First-principles data

formula & symmetry & case & functional & volume [Å³ per atom] & experiment \\
\hline
In2GaBi3 intermetallic & Cm & - & optB88-vdW & 30.4 & - \\
SiGeSe4O12 & P-1 & - & DFT-PBEsol & 13.5 & - \\
indium gallium nitride (InGa3N4) & P-4m2 & under uniaxial strain of +2.25% in the [100] direction & DFT (LDA) & 12.4 & - \\
AlGaZnSeS2Te & P1 & - & DFT-PBEsol & 23.6 & - \\
HfSn2SiO8 & Cmmm & - & PET-OMAD-S (machine-learned potential) & 11.0 & - \\
Nb2VMn3Al6 intermetallic & Imm2 & - & HISS & 13.3 & - \\
Hf3ScTi4As4 & I4mm & - & r2SCAN+SOC & 17.3 & - \\
Ca2Ru2GaSi & P4mm & - & OFR2 & 20.2 & - \\
YSF & Pnma & - & r2SCAN+D3(BJ) & 20.2 & YSF (P63/mmc): volume 19.75 Å³/atom (diffraction) \\
lutetium osmium aluminum boride (LuOs2Al2B) & P4/mmm & - & DFT-HSE06 & 15.6 & - \\
Al4SbAsBi2 & I-4 & - & DFT-PBEsol & 28.7 & - \\
SiC2N4 & Pn-3m & at a pressure of 4 GPa & PET-OMAD-S (machine-learned potential) & 20.5 & - \\
ZnHgTi2O6 & R3 & - & DFT-r2SCAN & 11.2 & - \\
HfThCl8 & I-4m2 & - & DFT-r2SCAN & 25.3 & - \\
PtCaSiN & P4/nmm & - & TPSS & 16.0 & - \\
Bi2LaO4Br & P4/mmm & - & DFT-r2SCAN & 18.6 & - \\
HfK2Cl2Br4 & C2/m & - & DFT-PBEsol & 30.7 & - \\
CsNa2Au3Br6 & C2/m & - & DFT-r2SCAN & 38.6 & - \\
In4BP5 & I-4m2 & - & DFT-r2SCAN & 22.6 & - \\
vanadium zinc carbide (V3ZnC2) & P63/mmc & - & PET-MAD-S 1.6 (machine-learned potential) & 10.8 & - \\
magnesium lanthanum nitride (MgLa2N2) & I4/mmm & - & DFT-r2SCAN & 19.5 & - \\
Ru2Pd2Ca2Si3Ge & C2 & - & PET-OMat-S (machine-learned potential) & 17.5 & - \\
In2NAs & P3m1 & biaxial ε∥ = +3%, (10-10) plane & PET-MAD-S 1.6 (machine-learned potential) & 22.2 & - \\
Ni3PdTl8 & Pm-3m & - & DFT-HSE06 & 22.4 & - \\
barium yttrium oxide (Ba2Y2O5) & C2/m & - & BEEF-vdW & 17.9 & - \\
W2Mo3 intermetallic & I4/mmm & - & DFT-PBEsol & 15.5 & - \\
titanium tungsten vanadium carbide (Ti4WV3C4) & R3m & - & r2SCAN+SOC & 12.1 & - \\
Mg4SeTe3 & I-42m & - & DFT-HSE06 & 31.7 & - \\
RuO2 & P42/mnm & +0.5% uniaxial strain along [100] & GFN1-xTB (tight binding) & 10.6 & unstrained RuO2 (P42/mnm): volume 10.45 Å³/atom (diffraction) \\
strontium tin oxide (Sr3SnO4) & Amm2 & - & vdW-DF2 & 18.4 & - \\
yttrium zirconium nitride (Y2ZrN3) & I4/mmm & - & DFT-PBEsol & 13.3 & - \\
V7Cr intermetallic & P-4m2 & - & DFT-HSE06 & 13.0 & - \\